Computed values

crystal	symmetry	method	cell volume per atom [Å^3/atom]	experimental value
C1 Ga1 Sb1 Sc4	Cmcm	r²SCAN	20	-
B2 Ba2 Co1 O6	C2/m	r2SCAN+U	13	-
As2 Hf2 O9	C2/m	r²SCAN	14	-
Co1 F4 Sr1	I4₁/a	r2SCAN+U	14	-
Ga1 Ni1	C2/m	r²SCAN	13	Ga1 Ni1 (Pm-3m): volume 12.09 Å³/atom (diffraction)
Hg1 Ir1 Ti6	Pm3̄	r²SCAN	16	-
Zr3NbMn8	Cm	r²SCAN	16	-
C₁₂H₁₇Cl₂NO₄	P1̄	r2SCAN+rVV10	9	-